First-principles data

[PBE+D3(BJ)] Sb2Se3 (Pnma), free-standing 2D crystal, thickness of 2 layers: ionization potential = 5.0 eV [expt.: Sb2Se3 (orthorhombic, Pbnm setting, Pnma): ionisation energy 5.13 eV ((100) face, XPS valence band edge and secondary electron cut-off)]
[PBE+D3(BJ)] InGaSe2 (R3m), sheet, 2 layers (remark: doubtful): conduction band minimum below the vacuum level = 4.4 eV